Computed values

compound	symmetry	theory	remark	ΔHf [eV atom⁻¹]	measured
MgYZn₄	Immm, no. 71	MACE-MPA-0 (machine-learned potential)	-	-0.25	-
ScPt2Sn	P63/mmc	PET-OMat-S (machine-learned potential)	-	-0.93	-
lautite (CuAsS)	-	PET-OMAD-S (machine-learned potential)	-	-0.19	formation enthalpy -64.11 kJ/mol (298 K, EMF with Cu+ solid electrolyte)
Sn3S2Te	P-3m1	WC	doubtful: it includes the strain energy of another functional's geometry	-0.44	-
ReGa	P2₁3, no. 198	MS1	-	0.15	-
MnHgS₂	Pmc2₁, no. 26	DFT (PBEsol)	not the ground state	-0.31	-
ScZr4	I4/m	TM	-	0.04	-
Ba2OsH6	Fm-3m	PET-OMat-S (machine-learned potential)	-	-0.54	-